## Hf4Os2Al3In3 (P-3m1), 2 + 2 superlattice
PET-OMAD-S (machine-learned potential) results
cell volume per atom: 18.1 Å³/atom

## tetragonal Al2MgS4 (I-4)
PET-OMAD-S (machine-learned potential) results
cell volume per atom: 21.6 Å³/atom
lab value: Al2MgS4 (Pnma): volume 19.10 Å³/atom (diffraction)

## tetragonal Ni2CaGeSi (P4/nmm)
MACE-MPA-0 (machine-learned potential) results
cell volume per atom: 15.9 Å³/atom

## cubic AlNiCoTa (F-43m), superlattice with 1/1 periodicity
EAM (force field) results
cell volume per atom: 13.7 Å³/atom

## Ta3Ni2 (I4/mmm)
PET-OMat-S (machine-learned potential) results
cell volume per atom: 15.3 Å³/atom

## trigonal CuNaBrI (P3m1)
DFT (PBEsol) results
cell volume per atom: 30.1 Å³/atom

## MnP-type PdGe (Pnma)
hybrid DFT (HSE06) results
cell volume per atom: 16.0 Å³/atom
lab value: volume 15.75 Å³/atom (diffraction)

## hexagonal Nb2SiB (P63/mmc)
BEEF-vdW results
cell volume per atom: 14.5 Å³/atom

## orthorhombic Al2Ga2PAs3 (Pmm2)
DFT (r2SCAN) results
cell volume per atom: 22.2 Å³/atom

## orthorhombic Pd2Pt2WMo (Pmm2), superlattice with 1/1 periodicity
EAM (force field) results
cell volume per atom: 15.8 Å³/atom

## RbScSeS (Pc), 2 + 2 superlattice
hybrid DFT (HSE06) results
cell volume per atom: 26.0 Å³/atom

## monoclinic PtRuMo2Si2 (P21/c), superlattice with 2/2 periodicity
HISS results
remark: doubtful: the cell isn't fully relaxed
cell volume per atom: 13.9 Å³/atom